DFT results

When Cd5ZnS3Se3 in No. 156 is calculated with Stillinger-Weber (force field), the volume is 25.2 Å³ per atom.
When ferric oxychloride (FeOCl) in No. 13 (uniaxial strain ε = -1% along [100]) is calculated with rVV10, the longest distance from Cl to its first shell of neighbours is 2.366 Å and the mean transverse strain is 0.357 %.
We ran DFT (r2SCAN) on antifluorite rubidium sulphide (-3% isotropic strain within the (001) plane) and found that its energy relative to the unstrained cell is 7.539 meV/atom and its mean in-plane stress, positive in tension is -1.032 GPa.
We ran DFT (PBE) on δ′-dititanium nitride in No. 141 (+3% isotropic strain within the (001) plane) and found that its volume is 13.2 Å³ per atom. In experiments on unstrained Ti2N (I41/amd), the volume is 12.58 Å³/atom (diffraction).
When PbMg2SeTe2 in No. 44 is calculated with DFT-LDA (remark: doubtful), the mean electron mass is 0.29 electron masses.
When Ca2BiH in P-6m2 (at 6 GPa) is calculated with DFT-LDA, the mean electron mass is 1.02 electron masses.
We ran r2SCAN+rVV10 on Sn3Si3C4Ge2 in No. 156 and found that its volume is 16.9 Å³ per atom.
We ran DFT-LDA on PtGeAs in No. 216 and found that its density is 10.54 g/cm³, its mean distance to the nearest neighbour is 2.598 Å, its lattice constant a is 5.999 Å and its mean distance from the Pt site to its 8 nearest neighbours is 2.598 Å.
We ran DFT (PBE) on cubic CaZrO3 in Pm-3m and found that its density is 4.208 g/cm³, its mean distance to the nearest neighbour is 2.239 Å, its lattice constant a is 4.136 Å and its mean distance from the Zr site to its 6 nearest neighbours is 2.068 Å. When it is measured, a = 4.02 Å (diffraction). When CaZrO3 (perovskite type, Pnma) is measured, the density is 4.621 g/cm³ (X-ray cell volume).
When Zn2AsBr in No. 166 is calculated with DFT (r2SCAN), the volume is 20.5 Å³ per atom.
We ran PBE+D3(BJ) on Ga2TeSe in No. 160 and found that its volume is 27.0 Å³ per atom.
When Si3C5 in No. 215 is calculated with PBE0, the calculated band gap is 2.98 eV.
We ran DFT-LDA on B1 sodium fluoride and found that its calculated band gap is 6.14 eV. Experimentally, it has a band gap of 12.0 eV (298 K, approximate value).
When α-Sr3P2O8 is calculated with DFT (PBE), the hole mass (harmonic mean over directions) is 1.943 m_e.
When Ge5Si in P3m1 is calculated with DFT (PBEsol), the calculated smallest direct gap is 0.310 eV.
When Ti5C2N3 in No. 166 is calculated with MACE-MPA-0 (machine-learned potential), the elastic constant C44 is 208.4 GPa.
We ran DFT (r2SCAN) on CsCl-type AuLi and found that its volume is 14.8 Å³ per atom.
When In3AlN4 in No. 160 is calculated with CHGNet 0.3.0+D3(BJ) (machine-learned potential), the volume is 14.3 Å³ per atom.
When stannic bromide (SnBr4) in No. 14 (strained +1.5% in shear between [010] and [001]) is calculated with rev-vdW-DF2, the calculated band gap is 2.21 eV.
We ran PBE+D3(BJ) on Hf3S5Se in No. 156 and found that its mean electron mass is 0.54 electron masses.
When AlIn2N3 in No. 9 is calculated with GLLB-SC, the calculated smallest direct gap is 1.639 eV.
When Fe5Co2 in No. 69 (+1.6% isotropic strain within the (001) plane) is calculated with DFT (PBEsol), the spin polarisation near the Fermi level is -20.63 %, the largest spin moment on one atom is 2.480 μB and the mean in-plane stress, positive in tension is 5.278 GPa.
We ran DFT (PBEsol) on Sb2InP3 in No. 187 and found that its density of states within about 0.2 eV of the Fermi level is 0.372 states/eV per atom.
We ran AM05 on Ge3Si3N8 in No. 174 (-1.5% isotropic strain within the (0001) plane) and found that its calculated smallest direct gap is 3.372 eV.